ordered Hf₀.₅Zr₀.₅Pt₆In (I4/mmm, #139), biaxial ε∥ = +1.5%, (110) plane
functional: DFT-PBEsol
volume: 16.1 Å³ per atom

SrLuF₅ (strontium lutetium fluoride) (C2/c, #15)
functional: DFT-PBEsol
volume: 13.1 Å³ per atom

CaTiN₂ (calcium titanium nitride) (Pmmn, #59)
functional: BLYP
volume: 14.0 Å³ per atom
measured: volume 13.41 Å³/atom (293 K, diffraction)

intermetallic FeCo₃Pd₃ (Imm2, #44)
functional: DFT-r2SCAN
remark: doubtful: it relaxed to a cell whose proportions differ from the given one's by over 8%
volume: 13.1 Å³ per atom

carbon dioxide (Pbcn, #60)
functional: DFT (LDA)
volume: 12.3 Å³ per atom
measured: CO2 (Pa-3): volume 14.82 Å³/atom (150 K, diffraction)

indium bismuthide (P4/nmm, #129)
functional: DFT-r2SCAN
volume: 31.5 Å³ per atom
measured: volume 29.88 Å³/atom (diffraction)

ordered Sc₀.₅Al₂.₅BN₄ (P3m1, #156)
functional: DFT-PBEsol
volume: 9.8 Å³ per atom

CoNiSi2 (P21/m)
functional: DFT-HSE06
volume: 11.1 Å³ per atom

hexagonal C40 titanium disilicide, pressure: 3 GPa
functional: WC
volume: 13.7 Å³ per atom
measured: TiSi2 (Fddd) at ambient pressure: volume 14.14 Å³/atom (diffraction)

U2Cu4Bi5 (I4/mmm)
functional: DFT-r2SCAN
remark: not the ground state
volume: 23.5 Å³ per atom

intermetallic Rh₂Co (C2/m, #12)
functional: PET-OMat-S (machine-learned potential)
volume: 13.2 Å³ per atom

intermetallic Ag₄Zn₅Al (P4/mmm, #123)
functional: DFT-PBEsol
volume: 15.2 Å³ per atom

ordered Hf₀.₇₅Ti₀.₂₅RhGe (Pm, #6)
functional: PET-OMat-S (machine-learned potential)
volume: 16.3 Å³ per atom

carbon ditelluride (Cmce, #64)
functional: DFT (LDA)
remark: doubtful: it relaxed to a cell whose proportions differ from the given one's by over 8%
volume: 27.6 Å³ per atom

MoZrTi₂O₈ (molybdenum zirconium titanium oxide) (P422, #89), pressure: 3 GPa
functional: CHGNet 0.3.0 (machine-learned potential)
volume: 10.6 Å³ per atom

Zr₂N₂Te (P3̄m1, #164), uniaxially strained by +0.75% along [112̄0]
functional: DFT-r2SCAN
volume: 16.8 Å³ per atom

CuAlF₄ (copper aluminum fluoride) (P4̄3m, #215), pressure: 2 GPa
functional: DFT-PBEsol
volume: 13.2 Å³ per atom

LaTaN2O (Fmmm), +1.5% biaxial strain in the (100) plane
functional: DFT-PBEsol
volume: 13.2 Å³ per atom

CaAuSb (P63mc), +0.8% biaxial strain in the (10-10) plane
functional: DFT-PBEsol
volume: 23.9 Å³ per atom
measured: unstrained CaAuSb (P63/mmc): volume 23.85 Å³/atom (diffraction)

ordered Sr₀.₅Ca₀.₅Pt₃In₂ (P6/mmm, #191)
functional: DFT-HSE06
volume: 20.7 Å³ per atom

germanium (C2/m, #12)
functional: DFT-PBEsol
volume: 24.6 Å³ per atom
measured: Ge (Fd-3m): volume 22.63 Å³/atom (diffraction)

intermetallic Zr₆MnSn₂ (P6̄2m, #189), pressure: 2 GPa
functional: DFT-HSE06
volume: 21.0 Å³ per atom

copper nitride (Pm3̄m, #221)
functional: DFT (LDA)
volume: 13.2 Å³ per atom
measured: volume 13.87 Å³/atom (diffraction)

Sn3Ge2Si7 (P3m1), -2% biaxial strain in the (11-20) plane
functional: DFT-PBEsol
volume: 23.2 Å³ per atom